compound & space group & case & measured & theory & remark & result \\
\hline
Ni$_{3}$Sn$_{4}$ (0001) surface & R$\bar{3}$m, rhombohedral & 8.7 Å thin film & - & HSE06 & doubtful: it includes the strain energy of another functional's geometry & surface energy 0.91 J/m2 \\
Pt$_{5}$Zn$_{4}$Ga & P4/mmm, tetragonal & - & - & PET-MAD-S 1.6 (machine-learned potential) & - & lowest optical phonon at the zone centre (negative if imaginary) 36.81 cm⁻¹ \\
Ca$_{3}$Ga$_{4}$Si$_{2}$ & - & (110)-oriented film, ca. 8 Å thick, in the ordered crystal's own setting & - & PBEsol & - & density of states within about 0.2 eV of the Fermi level 0.519 states/eV per atom \\
SnIn$_{2}$GeP$_{4}$ & Fmm2, orthorhombic & neutral Ge vacancy defect, 32-atom supercell, referenced to the pure elements & - & r2SCAN & doubtful & formation energy 0.87 eV \\
SmTlSe$_{2}$ & R$\bar{3}$m, rhombohedral & - & - & CHGNet 0.3.0 (machine-learned potential) & - & volume 31.3 Å³/atom \\
Ti$_{3}$TaIn$_{2}$C$_{2}$ & P3m1, trigonal & Nb incorporated on the Ta sublattice, 1 out of 4 & - & r2SCAN+SOC & doubtful: it includes the strain energy of another functional's geometry & substitution energy -0.05 eV \\
YRuO$_{3}$ (001) surface & Pnma, orthorhombic & 5.1 Å thin film & - & HSEsol & - & net magnetic moment 0.60 μB/atom \\
HfTaSb$_{2}$ & P2$_{1}$, monoclinic & - & - & HISS & - & calculated band gap 0.00 eV \\
NiAs-type MgTe & - & - & MgTe (F-43m): band gap 3.5 eV (quoted in the Experimental column of Table 1) & r2SCAN+rVV10 & - & calculated widest gap near the Fermi level 1.328 eV; calculated gap between filled and empty levels 1.328 eV \\
Zr$_{4}$RhGa (100) surface & I422, tetragonal & 9.9 Å thin film & - & r2SCAN & - & work function 3.32 eV \\
Ba7Bi3O2 & I4/mmm & Sn substituting for Bi (9-fold site), 1 in 6 & - & HSE06 & doubtful: it includes the strain energy of another functional's geometry & substitution energy 0.43 eV \\
In$_{4}$Al$_{2}$NP$_{5}$ & Pm, monoclinic & Si incorporated on the Al sublattice (site 2 of 2), 1 out of 4 & - & optB88-vdW & doubtful: it includes the strain energy of another functional's geometry & substitution energy 1.61 eV \\
W3ReSe7Te & Pm & - & - & r2SCAN+D3(BJ) & - & formation energy -0.42 eV/atom \\
Zr$_{6}$CuBi$_{2}$ & P$\bar{6}$2m, hexagonal & - & - & LDA & - & density of states within about 0.4 eV of the Fermi level 0.898 states/eV per atom \\
Ca$_{2}$Zn$_{2}$As$_{3}$ & P$\bar{1}$, triclinic & neutral Ca vacancy defect (10-fold site), 28-atom supercell, referenced to the pure elements & - & r2SCAN+D3(BJ)-ATM & - & formation energy 4.29 eV \\
SnSiO$_{4}$ & P6$_{3}$mc, hexagonal & - & - & HSE06 & - & formation energy -2.12 eV/atom \\